Calculated properties

## InI(0 1 0) in Cmcm, orthorhombic, 6.2 Å thick film
HSE06@PBE results
electron affinity: 2.46 eV

## NaAlGe in P4/nmm, tetragonal
MACE-MPA-0 (machine-learned potential) results
V/N: 20.9 Å3/atom
measured: volume 21.46 Å³/atom (diffraction)

## ZrTa2Nb3N6 in Amm2, orthorhombic
PW91 results
remark: doubtful: it includes the strain energy of another functional's geometry
ΔH_f: -1.25 eV/atom

## PtNiGeSi in P21/m, monoclinic
GGA-PBEsol results
V/N: 14.1 Å3/atom

## ZrNiGe2(1 0 0) in Pmn21, orthorhombic, 3.9 Å thick film
GGA-PBEsol results
vacuum work function: 4.47 eV

## ordered In0.5Ga0.5P0.5As0.5 in P3m1, trigonal, neutral vacancy on the indium sublattice (next to 4 As), 32 atoms/cell
GGA-PBEsol results
mean outward displacement of first-shell atoms from the defect site: -0.430 Å
max. displacement of host atoms: 0.454 Å

## Mg2ZnSi3N6(0 1 0) in Cm, monoclinic, 4.6 Å thick film
GGA-PBE results
calculated E_g^dir: 1.214 eV

## ordered In0.5Ga0.5As0.25Sb0.75 in R3m, rhombohedral, neutral arsenic antisite on the indium site (site 2 of 2), 32 atoms/cell
r²SCAN results
mean outward displacement of first-shell atoms from the defect site: -0.005 Å
max. displacement of host atoms: 0.043 Å

## ordered In0.5Al0.5As0.25Sb0.75 in Amm2, orthorhombic
GGA-PBEsol results
remark: doubtful
elastic Debye temperature θ_D: 232.0 K

## P-Ti3AlC
r²SCAN results
D(E) averaged from about 0.4 eV below to about 0.4 eV above E_F: 0.632 states/eV per atom

## alpha-AlF3 in R-3c, rhombohedral, silicon on the aluminum site, on 1 of 8 sublattice sites
r²SCAN results
total spin magnetic moment of the cell: 1 μ_B
largest on-site spin moment: 0.428 μ_B

## trigonal Mg3Sb2, neutral vacancy on the magnesium sublattice (6-fold site), 30-atom supercell, Sb-rich conditions
GGA-PBEsol results
remark: doubtful: it includes the strain energy of another functional's geometry
ΔE_f: 1.43 eV

## GeI2, two-dimensional crystal
GGA-PBEsol results
IP: 5.77 eV

## Sr3CrN3 in P63/m, hexagonal, cobalt on the chromium site, on 1 of 4 sublattice sites
PW91 results
remark: doubtful: it includes the strain energy of another functional's geometry
substitution energy: 2.26 eV

## ordered Ge0.5Si2.5N4 in Pm, monoclinic, neutral vacancy on the silicon sublattice (site 2 of 5), 28 atoms/cell
GGA-PBE results
remark: doubtful: the moment doesn't fit the electron count, so bands are partly filled on this k-mesh
total spin magnetic moment of the cell: 2.957 μ_B
largest on-site spin moment: 0.661 μ_B

## gamma-LiAlO2(0 0 1), 4.7 Å thick film
GGA-PBE results
surface energy per unit area: 1.53 J/m^2

## ordered In0.5Ga0.25Al0.25N in P3m1, trigonal, neutral vacancy on the indium sublattice (site 1 of 2), 32-atom cell, μ_i = μ_i(pure element)
DFT-LDA results
remark: doubtful: it includes the strain energy of another functional's geometry
ΔE_f: 6.86 eV

## Si3CGe2 in Cm, monoclinic, nitrogen on the carbon site (site 2 of 2), on 1 of 6 sublattice sites
r²SCAN results
substitution energy: -1.27 eV

## GeTiO3 in R-3, rhombohedral, two-dimensional crystal, 1 ML
DFT-LDA results
orientationally averaged effective hole mass (harmonic average): 1.097 m_0

## WZ InAs, sulfur on the arsenic site, -2% biaxial strain in the (0001) plane, 1/18 doping
r2SCAN+D3(BJ) results
calculated HOMO-LUMO gap: 0.000 eV

## Na2MnCl4 in Pbam, orthorhombic
GGA-PBEsol results
unit-cell parameter a: 6.885 Å
b-axis length: 11.75 Å
unit-cell parameter c: 3.806 Å
mass per unit volume: 2.617 g/cm3
mean nearest-neighbour (NN) spacing: 2.577 Å
minimum nearest-neighbour distance: 2.454 Å
measured: a = 6.93, b = 11.86, c = 3.86 Å (diffraction, on the paper's own axes), density 2.53 g/cm³ (Sr2PbO4 type, single crystal, flotation in toluene)

## SrScSn2Si2 in Amm2, (010) surface, 8.5 Å film
GGA-PBEsol results
D(E) averaged from about 0.2 eV below to about 0.2 eV above E_F: 0.471 states/eV per atom

## NiCu in P-6m2, hexagonal
PET-OMat-S (machine-learned potential) results
ΔH_f: 0.03 eV/atom

## CdO in Fm-3m, cubic
DFT-LDA results
D(E) averaged from about 0.4 eV below to about 0.4 eV above E_F: 0.050 states/eV per atom